## wurtzite CdSe (P63mc), +1.5% uniaxial strain along [0001]
optB88-vdW results
average volume per atom: 29.8 A^3/atom
experiment: unstrained CdSe (P63mc): volume = 28.05 Å³/atom (diffraction)

## GaAlN2 (Pm), -0.75% biaxial strain in the (100) plane
PET-OMat-S+D3(BJ) (machine-learned potential) results
average volume per atom: 8.7 A^3/atom

## ordered MgSe0.75S0.25 (Pm-3m)
SevenNet-l3i5+D3(BJ) (machine-learned potential) results
average volume per atom: 19.3 A^3/atom

## LiInPCl (R3m), under 2 GPa
CHGNet 0.3.0+D3(BJ) (machine-learned potential) results
average volume per atom: 19.6 A^3/atom

## ScNi5 (P6/mmm), uniaxial strain ε = -2.4% along [0001]
PBE results
average volume per atom: 12.7 A^3/atom
experiment: unstrained ScNi5 (P6/mmm): volume = 12.34 Å³/atom (diffraction)

## Fe2OSe (R-3m)
PET-OMat-S (machine-learned potential) results
remark: not the ground state
average volume per atom: 14.7 A^3/atom

## Ca5Si3 (I4/mcm)
PBE results
average volume per atom: 27.0 A^3/atom
experiment: volume = 27.13 Å³/atom (diffraction)

## Cd6TeS3Se2 (Cm), -0.5% biaxial strain in the (001) plane
Stillinger-Weber (force field) results
average volume per atom: 27.0 A^3/atom

## CoVO4 (Cmmm)
vdW-DF-C09 results
average volume per atom: 9.1 A^3/atom

## Nb2CN (P3m1)
PBEsol results
average volume per atom: 13.3 A^3/atom

## GaAsP2Te6 (P21)
rev-vdW-DF2 results
average volume per atom: 29.1 A^3/atom

## SrPbBiTaO6 (Cm)
PBEsol results
average volume per atom: 16.5 A^3/atom

## La2AuCoSb4 (P-4m2), under biaxial strain of +0.75% in the (001) plane
PET-OMat-S (machine-learned potential) results
average volume per atom: 25.9 A^3/atom

## ordered Sn0.25Si0.75 (P-4m2)
r²SCAN results
average volume per atom: 23.5 A^3/atom

## Li2WO4 (Fd-3m), under biaxial strain of -2.4% in the (001) plane
PBEsol results
average volume per atom: 10.5 A^3/atom
experiment: unstrained Li2WO4 (C2/c): volume = 10.36 Å³/atom (diffraction)

## K2Y2S3O (Pm)
r²SCAN results
average volume per atom: 24.0 A^3/atom

## Cu2AuAl (Fm-3m)
PET-OMat-S (machine-learned potential) results
average volume per atom: 14.1 A^3/atom

## Ti2GeO (Cmmm)
MACE-MPA-0 (machine-learned potential) results
remark: doubtful: it relaxed to a cell whose proportions differ from the given one's by over 8%
average volume per atom: 15.2 A^3/atom

## NbMo3C2N2 (Pmm2)
PBEsol results
average volume per atom: 10.2 A^3/atom

## tsumoite (BiTe), under biaxial strain of -1% in the (0001) plane
PET-MAD-S 1.6+D3(BJ) (machine-learned potential) results
average volume per atom: 34.6 A^3/atom
experiment: unstrained BiTe (P-3m1): volume = 33.94 Å³/atom (diffraction)

## ordered Ge0.5Si0.5O2 (P21212), under 2 GPa
PBE results
average volume per atom: 8.7 A^3/atom

## ordered Ta0.4Nb0.6C (Amm2)
PBE results
average volume per atom: 11.6 A^3/atom

## ordered Si0.5Sn0.5 (Fm-3m)
vdW-DF-cx results
average volume per atom: 22.1 A^3/atom

## La2LuAl3O9 (Cmmm), at 3 GPa
PET-OMat-S+D3(BJ) (machine-learned potential) results
average volume per atom: 10.3 A^3/atom

## zinc-blende GaN
PET-OMat-S (machine-learned potential) results
average volume per atom: 11.8 A^3/atom
experiment: GaN (P63mc): volume = 11.52 Å³/atom (diffraction)

## GaAlAsBi (Pmm2), uniaxial strain ε = +2% along [001]
PBE results
average volume per atom: 28.5 A^3/atom

## MoMn4BP (Cmc21)
PBE results
average volume per atom: 11.1 A^3/atom

## ZrWO5 (Pm)
LDA results
average volume per atom: 13.1 A^3/atom

## CsRbTeI6 (F-43m)
PET-OMat-S (machine-learned potential) results
average volume per atom: 48.3 A^3/atom

## PdAuIn8 (C222)
PET-OMat-S (machine-learned potential) results
average volume per atom: 25.5 A^3/atom

## CsCdClI2 (Pmmm)
revTPSS results
average volume per atom: 38.0 A^3/atom

## ordered Ba0.5Sr0.5HfO3 (P4/mmm)
LDA results
remark: doubtful
average volume per atom: 13.8 A^3/atom